Crystal & Space group & Case & Theory & Remark & Volume [Å³/atom] & observed \\
\hline
C₈H₂Cl₄O₄ & C2/m & P = 3 GPa & r2SCAN+D3(BJ) & - & 12 & - \\
C₄H₅IN₂O & P-1 & (010) biaxial strain, ε = -4.5% & r2SCAN+D3(BJ) & - & 11 & unstrained C4H5IN2O (P-1): volume 12.42 Å³/atom (296 K, diffraction) \\
TiSn₂S₆ & P-31m & - & r2SCAN+rVV10 & - & 22 & - \\
pyrochlore Y₂Ru₂O₇ & - & - & PBEsol & doubtful & 12 & - \\
Ti₅C₄N & Immm & (010) biaxial strain, ε = +1.5% & MACE-MPA-0 (machine-learned potential) & - & 10 & - \\
Cu₂Ag₇ & P-31m & P = 12 GPa & PBEsol & - & 14 & - \\
IrCo₅Al₂ & Amm2 & - & r2SCAN & - & 12 & - \\
PbBi₂Te₂Se₂ & P2/m & +1.5% [100] uniaxial strain & rev-vdW-DF2 & - & 32 & - \\
Ta₃VC₄ & Pm-3m & - & PET-OMat-S (machine-learned potential) & - & 11 & - \\
In₃Sn₄ & C2/m & - & PBEsol & - & 28 & - \\
SnGe₂SiO₈ & Cmmm & - & rigid-ion Morse (force field) & - & 10 & - \\
B11 TiAu & P4/nmm & +2% biaxial strain in the (001) plane & r2SCAN & - & 17 & unstrained TiAu (Pm-3m): volume 17.23 Å³/atom (diffraction) \\
orthorhombic Sr₂Ge & - & - & MACE-MPA-0 (machine-learned potential) & - & 34 & volume 33.67 Å³/atom (diffraction) \\
HfTi₄MoSi₄ & P4/m & +1.2% [110] uniaxial strain & PBEsol & - & 15 & - \\
V₃Co & Pm-3n & +2% [110] uniaxial strain & HSE03 & - & 12 & - \\
B19 VPt & - & +3.6% [100] uniaxial strain & MACE-MPA-0 (machine-learned potential) & - & 15 & unstrained VPt (P4/mmm): volume 14.08 Å³/atom (diffraction) \\